Calculated properties

1. hexagonal CsLiSe [P-6m2]: PBEsol (remark: without LO-TO splitting) highest zone-center phonon frequency 331 cm⁻¹
2. rhombohedral BaZn2Al [R-3m]: vdW-DF3-opt2 volume 24.5 Å³ per atom
3. tetragonal ordered Mg0.5Hg0.5GeAs2 [I-4], uniaxial [001] strain of -2.4%: r2SCANh volume 24.6 Å³ per atom
4. tetragonal SrNb2Ir2 [I4/mmm]: vdW-DF3-opt2 computed band gap 0.00 eV
5. hexagonal Ti2CSb [P6_3/mmc]: r2SCAN lowest optical phonon at the zone centre (negative if imaginary) 80.38 cm⁻¹
6. InSb-I: GAM volume 38.5 Å³ per atom [lab value: volume 33.85 Å³/atom (diffraction)]
7. trigonal ordered In0.75Ga0.25N [P3m1]: r2SCAN lattice constant a 3.455 Å, lattice constant c 11.25 Å, density 6.715 g/cm³, mean distance to the nearest neighbour 2.074 Å
8. trigonal Ba2H2O2ClBr [P3m1]: SevenNet-0 (machine-learned potential) elastic constant C44 7.48 GPa, Poisson's ratio (Hill average) 0.320, longitudinal speed of sound in a polycrystal 3.156 km/s, transverse speed of sound in a polycrystal 1.624 km/s, elastic Debye temperature 188.1 K
9. tetragonal MgPt6Si [P4/mmm]: MACE-MPA-0 (machine-learned potential) elastic constant C44 92.87 GPa, Poisson's ratio (Hill average) 0.355, longitudinal speed of sound in a polycrystal 4.216 km/s, transverse speed of sound in a polycrystal 1.997 km/s, elastic Debye temperature 270.6 K
10. trigonal CdTiSeO6 [P312]: r2SCAN lowest optical phonon at the zone centre (negative if imaginary) 74.83 cm⁻¹
11. rhombohedral YInSe2 [R3m]: r2SCAN mean electron effective mass 0.49 electron masses
12. SrSiO3 [Pm-3m]: B3PW91 lowest optical phonon at the zone centre (negative if imaginary) 249.8 cm⁻¹
13. tetragonal Ta4TiW5 [P4/mmm]: PET-OMAD-S (machine-learned potential) lowest optical phonon at the zone centre (negative if imaginary) 35.74 cm⁻¹
14. tetragonal NbCo3Al2 [P4/mmm], 10 GPa: PBEsol lowest optical phonon at the zone centre (negative if imaginary) 145.9 cm⁻¹
15. tetragonal Be2CuAlTe4 [I-42m]: PBEsol static dielectric constant 10.1
16. TiNbCN [I-4m2]: PET-MAD-S 1.6 (machine-learned potential) formation energy -1.25 eV per atom